Compound; Space group; Case; Functional; Remark; Result; lab value
CoHf₄Zr; P4/mmm, no. 123; +1.2% uniaxial strain along [001]; DFT-r2SCAN; -; volume 20 Å³ per atom; -
Mn₆Te₅S; R3, no. 146; -; HISS; -; computed band gap 2.0 eV; -
LiAg6Al; P4/mmm; -; DFT-PBEsol; -; lowest optical phonon at the zone centre (negative if imaginary) 33.15 cm⁻¹; -
MgSiAsP; P1, no. 1; P1 order with 58% unlike pairs; DFT-PBEsol; -; mean electron mass 0.35 electron masses; -
In₂BeSiN₄; I-42m, no. 121; -; MS1; -; mean electron mass 0.20 electron masses; -
GaLa₃; P4/mmm, no. 123; -; DFT (LDA); without LO-TO splitting; top optical phonon 137 cm⁻¹; -
NbBiO₄; P-1, no. 2; -1% biaxial strain in the (010) plane; DFT-r2SCAN; -; "lattice constant a 5.492 Å; lattice constant b 7.694 Å; lattice constant c 7.861 Å; density 7.479 g/cm³; mean distance to the nearest neighbour 1.983 Å; shortest distance from O to its first shell of neighbours 1.855 Å"; "NbBiO4 (P-1): a = 5.538, b = 7.618, c = 7.932 Å (single crystal, single-crystal X-ray diffraction, on the paper's own axes); unstrained NbBiO4 (phase not stated): density = 7.297 g/cm³ (from XRD lattice parameters)"
Cu3Au-type SnNi₃; -; -2.4% uniaxial strain along [001]; DFT (LDA); doubtful: the average over energy may be far from the value at the Fermi level itself, and can even change the other way; density of states within about 0.2 eV of the Fermi level 0.671 states/eV per atom; -
Ga₃In₅N₄As₄; R3m, no. 160; -; GAM; doubtful: it includes the strain energy of another functional's geometry; energy of formation 0.3 eV per atom; -
CoFe₂; I4/mmm, no. 139; -; DFT-PBEsol; -; "density 8.550 g/cm³; mean distance to the nearest neighbour 2.424 Å; lattice constant a 2.797 Å; lattice constant c 8.472 Å; mean distance from the Co site to its 12 nearest neighbours 2.549 Å"; -
RuNiLaGe₂; P4/nmm, no. 129; -; PET-OMat-S (machine-learned potential); -; "shear modulus (Hill average) 47.76 GPa; Young's modulus (Hill average) 125.9 GPa; elastic constant C11 181.8 GPa; elastic constant C12 68.39 GPa; elastic constant C13 95.02 GPa; elastic constant C33 156.6 GPa"; -
MoCoNi2Si5; Imm2; -2% biaxial strain in the (100) plane; PET-OMat-S (machine-learned potential); -; volume 13 Å³ per atom; -